Calculated properties

CoCu2Al4 in Cmmm, orthorhombic by r2SCAN -> density of states within about 0.2 eV of the Fermi energy 0.273 states/eV per atom
double perovskite LiLa2RuO6, +2.4% biaxial strain in the (001) plane by r2SCAN -> lattice constant a 5.678 angstrom, b-axis length 5.783 angstrom, lattice constant c 9.563 angstrom, density 6.329 g cm⁻³, average nearest-neighbor distance 2.063 angstrom, d_min(La–first shell) 2.431 angstrom [expt.: LiLa2RuO6 (P21/c): a = 5.556, b = 5.598 Å (powder, 300 K, neutron diffraction, on the paper's own axes)]
dititanium trisulfide (Ti2S3) in R-3, rhombohedral by HSE06 -> density of states within about 0.2 eV of the Fermi energy 0.336 states/eV per atom
Ta2Cd in I4/mmm, tetragonal by HSE06 -> calculated energy band gap 0.0 eV